Simulation summary

cubic LiCoGa2 [Fm-3m] by LDA -> bulk modulus 130 GPa
orthorhombic Pt2GeSi [Pmn2_1] by MACE-MPA-0 (machine-learned potential) -> bulk modulus 171 GPa
tetragonal NbTaC2 [P4/mmm] by PW91 -> bulk modulus 316 GPa
orthorhombic Sr2ZrTiO6 [Amm2], initial space group Amm2 by rigid-ion Morse (force field) (remark: doubtful) -> bulk modulus 175 GPa
orthorhombic Sr2HfTiO6 [Amm2] by PBEsol -> bulk modulus 152 GPa
rock salt ZrN by revPBE -> bulk modulus 242 GPa; vs measured: bulk modulus 248 GPa
cubic Lu2HgS4 [Fd-3m] by PBE -> bulk modulus 64 GPa
3R graphite (C), starting from R-3m structure 2 by rev-vdW-DF2 -> bulk modulus 159 GPa; vs measured: C (diamond, Fd-3m): bulk modulus 442 GPa
monoclinic CaCdSi2O6 [C2/c] by PBEsol -> bulk modulus 96 GPa
orthorhombic Ni2GeSi [Pmn2_1] by SevenNet-l3i5 (machine-learned potential) -> bulk modulus 158 GPa
rhombohedral MgCdSn2O6 [R3] by PET-MAD-S 1.6 (machine-learned potential) -> bulk modulus 152 GPa
monoclinic SnGe2Si3N8 [C2] by PBEsol -> bulk modulus 211 GPa
tetragonal AlGaP2 [P-4m2] by PBE -> bulk modulus 80 GPa
rhombohedral BaSrNI [R3m] by SevenNet-l3i5 (machine-learned potential) -> bulk modulus 36 GPa
monoclinic Cd8S3Se5 [P2/m] by PET-OMAD-S (machine-learned potential) -> bulk modulus 73 GPa
body-centered cubic Mo by PBE -> bulk modulus 257 GPa; vs measured: bulk modulus 272 GPa (body-centred cubic, XRD in diamond-anvil cell)
orthorhombic Al4PAs2Sb [Pmm2] by PET-OMat-S (machine-learned potential) -> bulk modulus 65 GPa
tetragonal Pt8In2Sb [P4/mmm] by PET-OMAD-S (machine-learned potential) -> bulk modulus 194 GPa
Pd3Ni3Zn2N2 [P4mm] by MACE-MPA-0 (machine-learned potential) -> bulk modulus 171 GPa
trigonal In4Ga2P3Sb3 [P3m1] by PET-MAD-S 1.6 (machine-learned potential) -> bulk modulus 52 GPa
MgCdSnGeO6 [R3] by SevenNet-l3i5 (machine-learned potential) -> bulk modulus 135 GPa
cubic Sr3ZnO4 [Pm-3m] by PBEsol -> bulk modulus 101 GPa
cubic W6NiZn [Pm-3] by PET-OMat-S (machine-learned potential) -> bulk modulus 252 GPa
Mg2HgZnTe4 [Cm] by PET-OMat-S (machine-learned potential) -> bulk modulus 35 GPa